{"compound": "monoclinic KO3Cl", "space_group": "P21/m", "method": "AM05", "energy of formation [eV per atom]": -0.77, "measured": "formation enthalpy = -397.7 kJ/mol, or -0.8244 eV/atom (298.15 K, National Bureau of Standards evaluation of thermochemical measurements)"}
{"compound": "Au3 Co1 In3 Sn1", "space_group": "Pmm2, No. 25", "system": "FM", "method": "optPBE-vdW", "remark": "doubtful: it includes the strain energy of another functional's geometry", "energy of formation [eV per atom]": -0.03}
{"compound": "Mg1 Na2 Se4 Sn1", "space_group": "I-4, No. 82", "method": "DFT (PBEsol)", "energy of formation [eV per atom]": -0.86}
{"compound": "CsLiLaRuO6", "space_group": "F-43m", "method": "RPA@r²SCAN", "energy of formation [eV per atom]": -1.61}
{"compound": "Mo2 Te8 Ti1 V1", "space_group": "Pmm2, No. 25", "method": "BEEF-vdW", "remark": "doubtful: it includes the strain energy of another functional's geometry", "energy of formation [eV per atom]": -0.29}
{"compound": "Y5Sn3", "space_group": "P63/mcm", "method": "r2SCAN meta-GGA", "energy of formation [eV per atom]": -0.89, "measured": "formation enthalpy = -0.7545 eV/atom (calorimetry)"}
{"compound": "Hf6Bi2P", "space_group": "P-62m", "method": "r2SCAN meta-GGA", "energy of formation [eV per atom]": -0.47}
{"compound": "Co2 Ni2 Ru1 Si10", "space_group": "R3m, No. 160", "method": "DFT-LDA", "energy of formation [eV per atom]": -0.51}
{"compound": "Co2 Ni1 Pt1 Ti2 W2", "space_group": "Cmmm, No. 65", "method": "LAK", "remark": "doubtful: it includes the strain energy of another functional's geometry", "energy of formation [eV per atom]": -0.01}
{"compound": "Pt7Al", "space_group": "Fm-3m", "method": "PET-OMAD-S (machine-learned potential)", "energy of formation [eV per atom]": -0.35}
{"compound": "Mn1 Sc4 Se8 Zn1", "space_group": "F-43m, No. 216", "method": "r2SCAN meta-GGA", "energy of formation [eV per atom]": -1.67}
{"compound": "Cr1 Nb3", "space_group": "P4/mmm, No. 123", "method": "r2SCAN meta-GGA", "energy of formation [eV per atom]": 0.13}
{"compound": "F1 O4 Rb3 Se1", "space_group": "I4/mcm, No. 140", "method": "DFT (PBEsol)", "energy of formation [eV per atom]": -1.74}
{"compound": "Cd2 Mg2 Se5 Zn1", "space_group": "Cm, No. 8", "method": "MACE-MPA-0 (machine-learned potential)", "energy of formation [eV per atom]": -0.89}
{"compound": "Al1 Co2 Ga1 Ir4", "space_group": "P4/mmm, No. 123", "method": "DFT (PBEsol)", "energy of formation [eV per atom]": -0.21}
{"compound": "Bi3 In1 Se6", "space_group": "R-3m, No. 166", "system": "0% unlike-species pairs, R-3m ordering", "method": "optPBE-vdW", "remark": "doubtful: it includes the strain energy of another functional's geometry", "energy of formation [eV per atom]": -0.40}
{"compound": "Li2 Mg1 S3 Se1 Zr1", "space_group": "Pm, No. 6", "method": "PET-MAD-S 1.6 (machine-learned potential)", "energy of formation [eV per atom]": -1.67}
{"compound": "Cl3 Fe1 Rb1", "space_group": "Pm-3m, No. 221", "method": "r2SCAN meta-GGA", "energy of formation [eV per atom]": -1.50}
{"compound": "Ca1 In4 Pt6 Sr1", "space_group": "P6/mmm, No. 191", "method": "WC", "remark": "doubtful: it includes the strain energy of another functional's geometry", "energy of formation [eV per atom]": -0.61}
{"compound": "Ag3 Al5 Ir1 Pt1", "space_group": "P4mm, No. 99", "method": "DFT (PBEsol)", "energy of formation [eV per atom]": -0.40}
{"compound": "Hg1 O7 V2 Zn1", "space_group": "C2/m, No. 12", "system": "67% unlike-species pairs, C2 ordering", "method": "DFT (PBEsol)", "energy of formation [eV per atom]": -1.87}
{"compound": "Fe3 Ni1 Pt1 Ti1", "space_group": "Amm2, No. 38", "method": "vdW-DF2", "remark": "doubtful: it includes the strain energy of another functional's geometry", "energy of formation [eV per atom]": -0.13}
{"compound": "H7 K1 Mn2", "space_group": "Cmmm, No. 65", "method": "HSE06 hybrid DFT", "energy of formation [eV per atom]": -0.01}
{"compound": "BaSrPb2Te4", "space_group": "P2/m", "method": "DFT-LDA", "energy of formation [eV per atom]": -1.03}